Computed values

With r²SCAN+D3(BJ), we obtain for C_N (next to 1 Al and 3 Ga) in hexagonal GaAl2N3 (P63mc) (C doping level: 4.17%) a calculated max. energy gap near EF of 2.905 eV and a calculated energy of the lowest unoccupied state relative to the highest occupied state of 0.000 eV. As measured, GaAl2N3 (alloy, P63mc) has a band gap of 4.87 eV (film, optical transmittance and reflectance).

With PBEsol, we obtain for rhombohedral BaSrF4 (R-3m) (remark: doubtful) a directional harmonic mean hole mass ⟨1/mh*⟩⁻¹ of 3.760 mₑ.

With PBE, we obtain for a film, in (001) orientation, of TaC (tantalum carbide) (thickness ~11 Å, Zr replacing the outermost Ta atoms) an electron work function of 2.76 eV.

With HSEsol, we obtain for ScIn2N3 (Cmc21) a calculated lowest direct bandgap of 2.638 eV.

With r²SCAN+rVV10, we obtain for wurtzite indium phosphide a calculated lowest direct bandgap of 0.919 eV. Experiment gives InP (P63mc) a band gap of 1.42 eV (nanostructure, 300 K, photoluminescence).

With MACE-MPA-0 (machine-learned potential), we obtain for B2 YCu an atomic volume of 21.3 Å^3/atom.

With r²SCAN+rVV10, we obtain for V_Pt^0 (next to 2 S and 4 Se) in monoclinic TiPt3SSe7 (Pm) (simulation box of 24 atoms) an electronic density of states near the Fermi level (within about 0.4 eV) of 0.319 states/eV per atom.

With PBE, we obtain for TaNbAsP (Imm2) an E_form of -0.80 eV atom⁻¹.

With LDA, we obtain for a nanosheet of monoclinic ZrSn2S6 (C2/m) (2 monolayers) a CBM effective mass of 0.58 mₑ.

With PBEsol+D3, we obtain for monoclinic Mg2GeSiN4 (Pc) a directional harmonic mean hole mass ⟨1/mh*⟩⁻¹ of 1.498 mₑ.

With HSE06@PBE, we obtain for diamond (carbon) a calculated lowest direct bandgap of 6.898 eV. Experiment gives C (Fd-3m) a smallest direct gap of 7.4 eV (diamond, single crystal, 300 K, type IIa, optical).

With PET-OMat-S (machine-learned potential), we obtain for the (010) surface of HfZrWN3 (Imm2) (6.7 Å film) an E_surf of 1.01 J/m2.

With PBEsol, we obtain for As substituting for S in CuGaSSe (P3m1) (25% As) an electronic density of states near the Fermi level (within about 0.4 eV) of 0.193 states/eV per atom.

Calculations on the (110) facet of β-brass (CuZn) (t_film = 6.3 Å) with PBE yield an avg. NN distance rNN of 2.551 Å, a film thickness measured between the outermost atomic centers of 4.384 Å and a shortest interatomic distance of 2.530 Å.

With PBE, we obtain for the (010) facet of orthorhombic Fe2Co (Fmmm) (t_film = 4.0 Å) an electronic density of states near the Fermi level (within about 0.2 eV) of 0.793 states/eV per atom, a DOS spin polarization near EF of -57.46 % and a highest spin magnetic moment among all atomic sites of 2.787 μB.

With PBEsol, we obtain for the (010) facet of monoclinic Cu2InAlO4 (C2/m) (t_film = 4.6 Å) an electron affinity (EA) of 4.27 eV.

Calculations on the (010) facet of monoclinic OsSbSe (P21/c) (t_film = 9.5 Å) with PBEsol yield an electron work function of 4.68 eV.

Calculations on Co3Ni5Ge5Si3 (Pm) with PBE yield an electronic density of states near the Fermi level (within about 0.4 eV) of 0.379 states/eV per atom.

With PBEsol, we obtain for Sr_Y (site 2 of 2) in trigonal Y2Sc3GaN6 (P3m1) (1/8 substitution) a calculated max. energy gap near EF of 0.263 eV and a calculated energy of the lowest unoccupied state relative to the highest occupied state of 0.000 eV.

With PBEsol, we obtain for the (11-20) facet of trigonal InAlP2 (P3m1) (t_film = 6.0 Å) an avg. NN distance rNN of 2.386 Å, a film thickness measured between the outermost atomic centers of 4.560 Å and a shortest interatomic distance of 2.316 Å.

Calculations on Sn_Ga in chalcopyrite silver gallium telluride (1/8 substitution) with PBEsol (remark: doubtful) yield a net magnetic moment of the simulation cell (spin only) of 0.497 μB and a highest spin magnetic moment among all atomic sites of 0.059 μB.

Calculations on the (010) surface of PtPdSe2S2 (P21/c) (5.6 Å film) with r²SCAN yield an electron affinity (EA) of 4.94 eV.

Calculations on O_i^0 in rhombohedral Ga2NAs (R3m) (28-atom supercell, referenced to the pure elements) with SevenNet-0 (machine-learned potential) yield a formation energy E_f of -2.70 eV.

Calculations on a film, in (11-20) orientation, of MgAl (approximately 9 Å thick, {110} in cubic notation, with lead replacing the outermost magnesium) with LDA (remark: doubtful) yield an electronic density of states near the Fermi level (within about 0.2 eV) of 0.413 states/eV per atom.

With SevenNet-0 (machine-learned potential), we obtain for the (110) facet of cubic ZrVMnOs (F-43m) (t_film = 8.8 Å) an E_surf of 1.64 J/m2.

Calculations on Na4MgZnSi2O8 (P1) with r²SCAN yield an E_form of -2.55 eV atom⁻¹.

With revPBE, we obtain for orthorhombic WRuP2 (Pmn21) an electronic density of states near the Fermi level (within about 0.4 eV) of 0.615 states/eV per atom.

Calculations on orthorhombic CdScInSe4 (P222) with PBE yield a ρ of 4.579 g/cm^3, an avg. NN distance rNN of 2.618 Å, a lattice parameter a of 5.895 Å, a cell parameter along the b axis of 5.967 Å, a length of lattice vector c of 6.063 Å and a mean bond length at the In site for 4-fold coordination of 2.636 Å.

Calculations on the (110) surface of FeGa (Pm-3m) (6.1 Å film) with LDA (remark: doubtful: it includes the strain energy of another functional's geometry) yield an E_surf of 2.09 J/m2.

Calculations on the (010) facet of monoclinic Bi2Sb2Se3Te3 (C2/m) (t_film = 8.4 Å) with LDA yield an electron affinity (EA) of 4.13 eV.

Calculations on monoclinic Sn7ZnO8 (Cm) with SevenNet-0+D3(BJ) (machine-learned potential) yield a bulk modulus of 24 GPa.

With LDA, we obtain for the (100) facet of tetragonal GeTiO4 (P-421m) (t_film = 6.8 Å) (remark: doubtful: it includes the strain energy of another functional's geometry) an E_surf of 1.20 J/m2.